Computed values

| formula | symmetry | method | volume per atom [A^3/atom] | experiment |
|---|---|---|---|---|
| In6Ga6AsP2Sb9 | P1 | PBEsol | 29.4 | - |
| FeS | Pnma | MACE-MPA-0 (machine-learned potential) | 11.9 | FeS (P-62c): volume = 15.10 Å³/atom (diffraction) |
| ordered Mg0.5Zn0.5Cl2 | C2/m, No. 12 | PET-OMat-S+D3(BJ) (machine-learned potential) | 21.6 | - |
| ordered Sn0.5Ge0.5Te | P4/mmm, No. 123 | WC | 29.2 | - |
| GeS | R3m | PBEsol | 19.2 | GeS (Pnma): volume = 20.48 Å³/atom (diffraction) |
| TaVN | P4/nmm | PET-OMat-S (machine-learned potential) | 11.8 | - |
| C40 vanadium disilicide | - | MACE-MPA-0 (machine-learned potential) | 12.6 | volume = 12.82 Å³/atom (diffraction) |
| TiIrO4 | Cmmm, No. 65 | MACE-MPA-0 (machine-learned potential) | 11.1 | - |